Calculated properties

At the PBE level, PbZn₅SeTe₅ (P3m1) (cell parameters taken from CdZn₅SeTe₅) shows a calculated E_g^dir of 0.452 eV.
At the r2SCAN level, Cu₂AlGaO₄ (Imm2) shows a calculated E_g^dir of 1.850 eV.
At the HSE06@PBE level, Ag₂CO₃ (P2₁/m) shows a calculated E_g^dir of 2.599 eV.
According to HSE06@PBE, CaSrSn₂O₆ (P4/mmm) (1.5 GPa) has a calculated E_g^dir of 4.429 eV.
According to PBEsol, Na2PtO6 (R-3) has a calculated E_g^dir of 1.210 eV.
According to r2SCAN+D4, MgHgCl₄ (P-4m2) (4 GPa) has a calculated E_g^dir of 2.914 eV.
At the r2SCAN+D3(BJ) level, Sc₂H₃Br₃ (R32) shows a calculated E_g^dir of 2.464 eV.
When InGaP2 (alloy, F-43m) is measured, the band gap is 1.9 eV (295 K). At the LAK level, InGaP2 (Pmn21) shows a calculated E_g^dir of 2.001 eV.
At the r2SCAN+rVV10 level, antiperovskite Ca3SnO (Pm-3m) (+2.25% uniaxial strain along [001], other dimensions held) (remark: doubtful: the gap is so narrow that the bands may be crossed or inverted) shows a calculated E_g^dir of 0.019 eV.
At the HSE06 level, Mg₃S₂Te (P3m1) shows a calculated E_g^dir of 2.114 eV.
According to r2SCAN, Cu₄Br₃Cl (Pm-3m) has a calculated E_g^dir of 1.661 eV.
Measurements on CsPbClBr2 (alloy, Pnma) find a band gap of 2.59 eV. According to PBE0, CsPbClBr2 (P4/mmm) has a calculated E_g^dir of 2.768 eV.